DFT results

orthorhombic Cu₂MnSiSe₄ (Pmn2₁) | r²SCAN | atomic volume: 21.7 Å^3/atom
monoclinic Lu₄MgCo₂Cd₂ (P2/m) | r²SCAN | atomic volume: 21.6 Å^3/atom
monoclinic BAsO₃ (Pc) | r²SCAN | atomic volume: 14.4 Å^3/atom
Ti4CoBi2 (I4/mcm) | r²SCAN | atomic volume: 19.3 Å^3/atom
orthorhombic TlIr₂Te₂Cl₃ (Cmcm) | r2SCAN+rVV10 | atomic volume: 24.7 Å^3/atom
rhombohedral HgCr₂O₇ (R3̄c) | r2SCAN+U | atomic volume: 18.1 Å^3/atom
rhombohedral Sr₂Mg₁₅Al₂ (R3̄m) | r²SCAN | atomic volume: 24.8 Å^3/atom
orthorhombic LiMnFeO₄ (Pmn2₁) | r2SCAN+U | atomic volume: 9.8 Å^3/atom
rhombohedral Ni₃Fe₂Te₂O₁₂ (R3) | r²SCAN | atomic volume: 10.5 Å^3/atom
rhombohedral phosphorus pentasulfide (P₄S₁₀) (R3) | r2SCAN+D4 | atomic volume: 30.2 Å^3/atom
Ag2TiSe3 (Cmm2) | HSE06+D3 | atomic volume: 20.3 Å^3/atom
hexagonal LaPtP (P6₃/mmc) | GGA-PBE | atomic volume: 21.4 Å^3/atom
Sr2(BN2)(N3) (R-3m) | r2SCAN+rVV10 | atomic volume: 17.9 Å^3/atom
B2 CoGa | r2SCAN+rVV10 | atomic volume: 11.5 Å^3/atom [expt.: volume = 11.92 Å³/atom (diffraction)]
orthorhombic Li₂AgTaTe₄ (I222) | r2SCAN+rVV10 | atomic volume: 29.6 Å^3/atom
monoclinic LiCr(CN₂)₂ (C2/c) | GGA-PBE | atomic volume: 10.4 Å^3/atom
rhombohedral Sr₃LuNiO₆ (R3̄c) | r²SCAN | atomic volume: 13.7 Å^3/atom
rhombohedral PaNSe (R3̄m) | r2SCAN+rVV10 | atomic volume: 20.8 Å^3/atom
GeSiHF7 (R3m) | rev-vdW-DF2 | atomic volume: 16.4 Å^3/atom
orthorhombic Sr₂Pr₂NiCrO₈ (Amm2) | r2SCAN+U | atomic volume: 13.1 Å^3/atom
trigonal BaZnS₂ (P3₁21) | HSEsol | atomic volume: 26.4 Å^3/atom
orthorhombic CsAuTe (Pmma) | GGA-PBE | atomic volume: 43.0 Å^3/atom [expt.: volume = 39.55 Å³/atom (diffraction)]
Rb2NaScBr6 (Fm-3m) | r2SCAN+rVV10 | atomic volume: 32.2 Å^3/atom
trigonal Li₄Ni₂GaGe₂ (P3m1) | r²SCAN | atomic volume: 12.5 Å^3/atom